Computed values

Formula	Space group	System	Method	Remark	top zone-centre optical mode [cm-1]	measured
Be	P63/mmc	+1.6% biaxial strain in the (0001) plane, other dimensions held	PBEsol	without LO-TO splitting	687	-
Ag3 Au3 Sn2	P-6m2	-	MACE-MPA-0 (machine-learned potential)	without LO-TO splitting	126	-
Cd1 Cl2	-	ultrathin sheet, -0.8% biaxial strain in its plane	PBE	without LO-TO splitting	232	-
Se2 V1	-	ultrathin sheet, +2.4% biaxial strain in its plane	r2SCAN	not the ground state; without LO-TO splitting	294	-
La2FeAlO6	I4/m	-	PET-OMat-S (machine-learned potential)	without LO-TO splitting	653	-
WCu	P4/nmm	-	r2SCAN	without LO-TO splitting	225	-
B1 BaSe	-	+2.4% biaxial strain in the (001) plane	MACE-MPA-0 (machine-learned potential)	without LO-TO splitting	113	unstrained BaSe (Fm-3m): highest zone-centre phonon = 100 cm⁻¹ (infrared reflection TO mode)
La1 Na1 O6 Zr2	I-42m	-	SevenNet-l3i5+D3(BJ) (machine-learned potential)	without LO-TO splitting	804	-
Ca2 Cu3 O6 Sr1	Cmmm	-	MACE-MPA-0 (machine-learned potential)	without LO-TO splitting	540	-
Cu1 S2 Sc1	P3m1	at 6 GPa	PBE	without LO-TO splitting	390	-
CuInS2	P3m1	on the lattice of CuInSe2	LDA	without LO-TO splitting	284	unstrained CuInS2 (I-42d): highest zone-centre phonon = 328 cm⁻¹ (infrared spectroscopy)
fluorite-type CoSi₂	Fm-3m	+3% uniaxial strain along [111], other dimensions held	PBE	without LO-TO splitting	315	-